Computed values

## GaAl3O6 (space group R3), +1% uniaxial strain along [0001]
PBE+D3(BJ) results
mh* (harmonic average over directions): 1.864 m₀

## Si2N2O (space group Cmc21), -1% uniaxial strain along [100]
HSE06@PBE results
computed direct gap Eg,dir: 6.473 eV

## L10 AuAg (space group P4/mmm), -0.5% biaxial strain in the (100) plane
DFT-PBE results
atomic volume: 18 Å3/atom

## CdZnSe2 (space group R3m), +1% biaxial strain in the (0001) plane
DFT-PBEsol results
remark: without LO-TO splitting
maximum zone-center phonon frequency (no LO-TO splitting): 209 cm-1

## CoPt3Si8 (space group Cmmm)
TPSS results
density of electronic states g(E) within roughly 0.4 eV on either side of the Fermi level: 0.201 states/eV per atom

## VMoSeTe3, two-dimensional (2D) nanosheet, biaxial in-plane strain ε = +2.4%
DFT-PBEsol results
magnetic moment: 0.1 μ_B/atom

## zincite (zinc(II) oxide), +1.5% isotropic strain within the (0001) plane
PBE+D3(BJ) results
atomic volume: 12 Å3/atom
experiment: unstrained ZnO (P63mc): volume 11.90 Å³/atom (298 K, diffraction)

## AgZn (space group Pm-3m), on the lattice of MnZn
DFT (LDA) results
density of electronic states g(E) within roughly 0.2 eV on either side of the Fermi level: 0.215 states/eV per atom
⟨vF⟩: 15.36 10⁵ m/s